Experimentally, Co (Fm-3m) has a Young's modulus of 199.7 GPa (β (fcc), 298 K) and a C11 of 225 GPa (298 K). Experimentally, Co (P63/mmc) has a shear modulus of 75 GPa. PBEsol gives cobalt (Co) (Fm3̄m, no. 225) a DOS within ~0.2 eV of E_F of 1.142 states/eV per atom, a ⟨v_F⟩ of 3.742 10⁵ m/s, a spin polarization P close to the Fermi level of -73.82 %, a VRH shear modulus G of 113.8 GPa, an E_Hill of 294.3 GPa and an elastic modulus C11 of 326.2 GPa.
r2SCAN+rVV10 predicts that MnFePd₃Ni₃ (P4mm, no. 99) (-1% biaxial strain in the (001) plane) has a DOS within ~0.2 eV of E_F of 0.504 states/eV per atom, a spin polarization P close to the Fermi level of -43.30 % and a largest local spin magnetic moment μ_spin of 3.938 μB.
PBE predicts that Mn₆InGaC₂ (P4/mmm, no. 123) (-1.5% biaxial strain in the (001) plane) has a DOS within ~0.2 eV of E_F of 0.661 states/eV per atom, a spin polarization P close to the Fermi level of -45.97 %, a largest local spin magnetic moment μ_spin of 2.559 μB and a ⟨σ_∥⟩ (tension positive) of -7.618 GPa.
PW91 predicts that In₂NAs (R3m, no. 160) has a DOS within ~0.2 eV of E_F of 0.197 states/eV per atom.
PBE gives MoCo₂ (Fd3̄m, no. 227) (on the lattice of TiCo2) a DOS within ~0.2 eV of E_F of 1.550 states/eV per atom.
WC gives a two-dimensional (2D) nanosheet of ReSSe a DOS within ~0.2 eV of E_F of 0.670 states/eV per atom and an average in-plane Young's modulus of the sheet of 97.27 N/m.
PBE gives WSi2 (Fm-3m) a DOS within ~0.2 eV of E_F of 0.766 states/eV per atom and a total energy with respect to the P6222 structure of 787.0 meV per atom.
PBEsol gives Hf3TiN4 (Pm-3m) (+2% biaxial strain in the (111) plane) a DOS within ~0.2 eV of E_F of 0.371 states/eV per atom, an E(ε) − E(0) of 12.48 meV per atom and a ⟨σ_∥⟩ (tension positive) of 9.455 GPa.
PBEsol predicts that PbZrNAs (P3m1, no. 156) (on the lattice of PbVNAs) has a DOS within ~0.2 eV of E_F of 0.378 states/eV per atom and a ⟨v_F⟩ of 7.559 10⁵ m/s.
PW91 gives NiAs-type nickel(II) telluride (P6₃/mmc, no. 194) (-0.5% biaxial strain in the (0001) plane) a DOS within ~0.2 eV of E_F of 0.588 states/eV per atom, a ⟨v_F⟩ of 4.961 10⁵ m/s, an E(ε) − E(0) of 0.369 meV per atom and a ⟨σ_∥⟩ (tension positive) of -0.763 GPa.
rSCAN gives FeCoPtNi (Pmmm, no. 47) (+1.6% uniaxial strain along [001]) a DOS within ~0.2 eV of E_F of 0.481 states/eV per atom, a spin polarization P close to the Fermi level of -38.40 % and a largest local spin magnetic moment μ_spin of 3.120 μB.
PBE+D3(BJ) predicts that LiGaO2 (P4mm) (remark: doubtful) has a DOS within ~0.2 eV of E_F of 0.020 states/eV per atom.
LDA gives TaNbSe₂Te₂ (P6̄m2, no. 187) a DOS within ~0.2 eV of E_F of 1.061 states/eV per atom.
SCAN gives RuNbO₄ (Cmmm, no. 65) a DOS within ~0.2 eV of E_F of 0.344 states/eV per atom, a spin polarization P close to the Fermi level of -66.94 % and a largest local spin magnetic moment μ_spin of 0.959 μB.
r2SCAN+D4 predicts that Cd₂Mg₂S₃Te (Pmmm, no. 47) has a DOS within ~0.2 eV of E_F of 0.056 states/eV per atom.
SCAN gives CdAu₂Sn (F4̄3m, no. 216) a DOS within ~0.2 eV of E_F of 0.346 states/eV per atom and a ⟨v_F⟩ of 12.15 10⁵ m/s.